C15 Ni2Ca(111) surface, terminated by a half-occupied layer of Ni, with Ca beneath
functional: DFT-r2SCAN
WF: 2.70 eV

ordered Hf0.5Zr0.5O2(102) surface in P-4m2, terminated by a half-occupied layer of O, with a half-occupied layer of O and Hf beneath, from the bulk band edges
functional: DFT-HSE06
electron affinity: 3.07 eV

ZrCrCuS4(001) surface in Imma, Cu-terminated, with Cr2S4 beneath, from the bulk band edges
functional: DFT-HSE06
electron affinity: 5.06 eV

Pd2MnSn in Fm-3m
functional: DFT-r2SCAN
mean atomic volume: 16.3 Å^3/atom
experimental value: volume = 16.25 Å³/atom (diffraction)

C18H15CrNO3 in P-1, V_C, 2i site at (0.01, 0.17, 0.91)
functional: DFT-HSE06
(0/−) charge transition level above the VBM: 3.49 eV
(0/−) charge transition level below the CBM: 0.49 eV
(−/2−) charge transition level above the VBM: 3.60 eV
(−/2−) charge transition level below the CBM: 0.37 eV

HfO2 in Pca21, Ni on Hf's site
functional: DFT-HSE06
(2+/−) charge transition level above the VBM: 0.99 eV
(2+/−) charge transition level below the CBM: 5.10 eV
(−/2−) charge transition level above the VBM: 1.28 eV
(−/2−) charge transition level below the CBM: 4.81 eV
(2−/3−) charge transition level above the VBM: 5.24 eV
(2−/3−) charge transition level below the CBM: 0.84 eV

Mn2SrSb2(20-21) surface in P-3m1, terminated by a half-occupied layer of Sr, with Mn beneath, from the bulk band edges
functional: r2SCAN+rVV10
electron affinity: 2.90 eV

Cu2ZnSnS4 in I-4, F on S's site, in the growth that favours it most
functional: r2SCAN with HSE06 band edges
remark: further charges may be stable
ΔEf(q = +1) with the Fermi energy at the VBM: 0.59 eV
ΔEf(q = -1) with the Fermi energy at the VBM: 2.24 eV

ordered CdSe0.25S0.75 in Pmn2_1, N_Se
functional: r2SCAN+rVV10 with HSE06 band edges
remark: further charges may be stable
number of unpaired spins in charge state 0: 1
number of unpaired spins in charge state -1: 0.00

SrAuIn in Pnma, neutral Au vacancy, Au-rich
functional: DFT-r2SCAN
energy of formation with atoms fixed at their unrelaxed positions: 1.82 eV

Bi2WO6 in Pca21, Sn on Bi's site, site 4a at 0.02 0.08 0
functional: r2SCAN with HSE06 band edges
zero-phonon transition energy for hole capture by the q = -1 defect: 2.21 eV
dFC (hole capture, initial charge state -1): 1.02 eV
average phonon energy for hole capture in charge state -1: 48 meV
lower bound on the HR factor for hole capture at charge -1: 21.4
classical NMP hole-capture barrier (initial charge state -1): 0.35 eV
luminescence band maximum for radiative capture of a hole by the defect with charge -1: 1.19 eV

AgZn2InS4 in I-42m, F on S's site
functional: r2SCAN with HSE06 band edges
(+/−) charge transition level above the VBM: 1.60 eV
(+/−) charge transition level below the CBM: 0.57 eV

GaAu4Sr2Si3(112) surface in P-4m2, AuSi-terminated, with Sr2Au2GaSi beneath
functional: DFT-r2SCAN
WF: 3.77 eV

Bi3B5O12 in Pnma, Be_B, 4c site (0.44, 0.25, 0.61), most favorable growth conditions for this defect
functional: r2SCAN+rVV10 with HSE06 band edges
remark: further charges may be stable
ΔEf(q = 0) with the Fermi energy at the VBM: 0.98 eV
ΔEf(q = -1) with the Fermi energy at the VBM: 2.29 eV

Heusler InNi2Sc(111) surface, terminated by a half-occupied layer of Ni, with Sc beneath
functional: DFT-r2SCAN
WF: 3.58 eV

Be3SrO4 in P-62c, V_O, Wyckoff position 2d (2/3, 1/3, 0.25)
functional: r2SCAN with HSE06 band edges
remark: further charges may be stable
(2+/+) charge transition level above the VBM: 3.33 eV
(2+/+) charge transition level below the CBM: 2.40 eV
(+/0) charge transition level above the VBM: 4.13 eV
(+/0) charge transition level below the CBM: 1.59 eV